First-principles data

Crystal & Symmetry & Case & expt. & Method & Remark & Result \\
\hline
GdNb$_{2}$Al$_{4}$ & I4/mmm, #139 & - & - & PBEsol+DMFT & - & maximum PM-phase persistent d-shell moment 0.117 μB; maximum equal-time d-shell moment 1.756 μB; m*/m$_{band}$ 1.063 \\
MgAsP & C222, #21 & - & - & r²SCAN & - & calculated band-gap energy 1.4 eV \\
Hf$_{2}$Zr$_{2}$NbS$_{10}$ & P3m1, #156 & - & - & rev-vdW-DF2 & - & volume per atom 22 Å³ per atom \\
α-titanium & P6$_{3}$/mmc, #194 & [0001]–[11$\bar{2}$0] shear strain: +2.25% & - & MEAM (force field) & - & strain-induced change in total energy 1.108 meV/atom; σ$_{shear}$ 0.895 GPa \\
Hf$_{2}$PdNi$_{3}$Al$_{2}$ & P3m1, #156 & - & - & MACE-MPA-0 (machine-learned potential) & without LO-TO splitting & highest Γ-point phonon frequency 336 1/cm \\
Sr$_{2}$ZrNbO$_{6}$ & C2/m, #12 & - & - & PBEsol & - & elastic Debye temperature θ$_{D}$ 474.1 K \\
Ti$_{7}$Co & Pm$\bar{3}$, #200 & - & - & r²SCAN & - & mass per unit volume 5.129 g/cm³; nearest-neighbor distance averaged over all atoms 2.526 Å; lattice constant a 5.034 Å; avg. 1NN shell distance (Ti site) 2.914 Å \\
C$_{2}$H$_{6}$O$_{6}$ & P2$_{1}$/c, #14 & under 6 GPa & C2H6O6 (P21/c) at ambient pressure: highest zone-centre phonon 3498 cm⁻¹ (295 K, polarized infrared reflectance) & HSE06+D3 & without LO-TO splitting & highest Γ-point phonon frequency 3181 1/cm \\
BaCa3Sn2Sb4 & C2 & - & - & SevenNet-l3i5 (machine-learned potential) & - & volume per atom 32 Å³ per atom \\
Mo$_{4}$Cu$_{3}$ & Fmmm, #69 & uniaxial strain ε = +1.2% along [001] & - & PET-OMAD-S (machine-learned potential) & - & volume per atom 14 Å³ per atom \\
Y$_{2}$V$_{2}$CSi$_{2}$ & C2/m, #12 & - & - & r²SCAN & - & volume per atom 17 Å³ per atom \\
YPtPO & P4/nmm & - & - & PBEsol & - & formation energy per atom -1.9 eV per atom \\